First-principles data

* GaP in R-3m, +3.6% biaxial strain in the (0001) plane: PBEsol out-of-plane strain normal to (0001) -1.050 %
* CsCl-type AlCo: SevenNet-l3i5 (machine-learned potential) isotropic shear modulus μ (Hill approximation) 86.69 GPa, Hill Young's modulus E_H 224.6 GPa, C11 257.8 GPa, C12 145.3 GPa, C44 115.9 GPa, Poisson's ratio (Hill) 0.295 [experimental value: Young's modulus 300 GPa]
* SiGe3 in P-4m2: Tersoff (force field) cell volume per atom 21.9 Å^3/atom
* normal spinel SnMg2O4 in Fd-3m, at 10 GPa: LDA cell volume per atom 10.4 Å^3/atom
* Nb3TaP4 in P1, P1 atomic arrangement with 50% mixed pairs: MACE-MPA-0 (machine-learned potential) bulk modulus K 207 GPa
* delafossite PdCoO2 in R-3m, -0.5% uniaxial strain along [11-20]: PBEsol (remark: doubtful) average DOS within approximately ±0.2 eV of the Fermi level 0.176 states/eV per atom
* ZrHf2O6 in I4/mmm, at 4 GPa: PBE (remark: doubtful) hole conductivity effective mass (directional harmonic mean) 0.716 m_0
* Y3Fe2In7 in R-3m: PBE cell parameter a 5.931 Å, c 27.45 Å
* 27R-SiC in R3m: PBE hole conductivity effective mass (directional harmonic mean) 0.641 m_0 [experimental value: SiC (4H, P63mc): hole mass 1 m_e (density-of-states)]
* TiZrBa2O6 in Fm-3m, under biaxial strain of +1.6% in the (110) plane, other dimensions fixed: PBEsol nearest-neighbor distance averaged over all atoms 2.187 Å, minimum first-shell distance around O 1.993 Å, first-shell O bond distance (max.) 2.125 Å
* GeC in Pm, -1% [100] uniaxial strain: r²SCAN first-shell C bond distance (max.) 1.991 Å, mean ε_trans 0.131 %
* SrBaOSe in P4/mmm, at 4 GPa: vdW-DF-C09 cell volume per atom 25.0 Å^3/atom
* Cs2TiBrI5 in I4mm: r²SCAN computed band gap E_g 1.06 eV
* NiPtGe in I-4m2: PBEsol basal-plane ρλ 16.20 10⁻¹⁶ Ω m², bulk resistivity × MFP, c direction 6.224 10⁻¹⁶ Ω m²
* Cr2TiGe6 in C222: SevenNet-l3i5 (machine-learned potential) cell volume per atom 14.8 Å^3/atom
* Hf2TiC3 in P-3m1: revPBE average DOS within approximately ±0.2 eV of the Fermi level 0.142 states/eV per atom
* zinc-blende HgSe, under biaxial strain of +2.4% in the (001) plane, other dimensions fixed: Stillinger-Weber (force field) (remark: without LO-TO splitting) maximum zone-center phonon frequency (no LO-TO splitting) 207 cm⁻¹ [experimental value: unstrained HgSe (F-43m): highest zone-centre phonon 133 cm⁻¹ (90 K, Raman scattering)]
* CoTe2 in P63/mmc: LDA ΔH_f -0.04 eV/atom [experimental value: CoTe2 (Pnnm): formation enthalpy -19.5 kcal/mol (measured at 603-723 K, corrected to 298 K with estimated heat capacity change, emf cell)]
* AgLi3H4 in R-3m: PBEsol cell volume per atom 8.6 Å^3/atom
* Zr2CaBaO6 in Pmm2: SevenNet-l3i5 (machine-learned potential) isotropic shear modulus μ (Hill approximation) 58.55 GPa, Hill Young's modulus E_H 151.9 GPa, Poisson's ratio (Hill) 0.297, polycrystalline longitudinal elastic wave velocity v_l 6.367 km s⁻¹, S-wave velocity of the polycrystalline material 3.419 km s⁻¹, Debye temperature (elastic) 459.7 K
* Cd7S5Se2 in I-4m2: Stillinger-Weber (force field) (remark: without LO-TO splitting) maximum zone-center phonon frequency (no LO-TO splitting) 380 cm⁻¹
* VTa3Se10 in Cm, (001) in-plane biaxial strain of +2%: PBE cell volume per atom 30.7 Å^3/atom
* TiO2 in P42/nmc, at 8 GPa: PBEsol cell parameter a 3.337 Å, c 4.980 Å, ρ 4.782 g/cm3, nearest-neighbor distance averaged over all atoms 1.887 Å [experimental value: TiO2 (phase not stated) at ambient pressure: density 4.24 g/cm³ (given as specific gravity)]
* TiVC2 in R-3m, -2% biaxial strain in the (11-20) plane: PBE (remark: doubtful) strain energy per atom 15.14 meV atom⁻¹